crystal  space group  system  method  remark  result  lab value
Nb₃MoS₈  No. 8  under biaxial strain of +1.2% in the (100) plane  PBE+D3(BJ)  -  volume 18.4 A^3/atom  -
Sn₂Si₃CGe₄  No. 160  under biaxial strain of +3% in the (0001) plane  DFT (PBE)  -  DOS within ~0.2 eV of E_F 0.087 states/eV per atom; strain energy 18.41 meV atom⁻¹; mean biaxial stress (tension positive) 4.238 GPa  -
MgAl₂SnO₆  No. 155  at p = 8 GPa  optB86b-vdW  -  m_h* (harmonic average over directions) 0.708 m_0  -
triphylite (LiFePO₄)  -  -  DFT-LDA  -  magnetization M 0.57 μ_B/atom  saturation moment per atom = 0.6286 μB (orthorhombic olivine, single crystal, in a saturating field, 5 K, pulsed-field magnetization)
beta-BeO  -  -  PET-OMAD-S (machine-learned potential)  -  energy difference ΔE with respect to the wurtzite phase 17.27 meV atom⁻¹  -
rocksalt LuN  -  -  DFT (PBE)  -  volume 13.4 A^3/atom  volume = 13.53 Å³/atom (diffraction)
Sr₂CeWS₆  No. 123  at p = 8 GPa  DFT (PBE)  doubtful  DOS within ~0.2 eV of E_F 0.384 states/eV per atom; max. atomic spin moment m_s 0.000 Bohr magnetons  -
TiSiO₄  No. 44  -  DFT (PBEsol)  -  volume 21.2 A^3/atom  -
In₃PAs₂  No. 119  -  DFT (PBE)  doubtful  arithmetic mean of the Voigt and Reuss shear moduli 24.76 GPa; polycrystalline Young's modulus (Hill) 64.06 GPa; c11 89.64 GPa; c12 25.46 GPa; c13 40.44 GPa; c33 73.54 GPa  -
Sn₂TiTaO₆  No. 25  under biaxial strain of -1% in the (001) plane  DFT (PBEsol)  -  volume 12.6 A^3/atom  -
GeSi₃O₈  No. 10  same cell size and shape as ZrSi₃O₈  DFT (PBE)  -  compression modulus 149 GPa  -
CoSnH₃  No. 63  under uniaxial strain of -1.5% in the [001] direction  PBE+D3(BJ)  -  a-axis lattice constant 3.253 angstrom; lattice parameter b 13.18 angstrom; unit-cell parameter c 4.614 angstrom; calculated density 6.066 g/cm3; average distance from each atom to its closest neighbor 1.480 angstrom; smallest first-neighbour distance of hydrogen 0.924 angstrom  -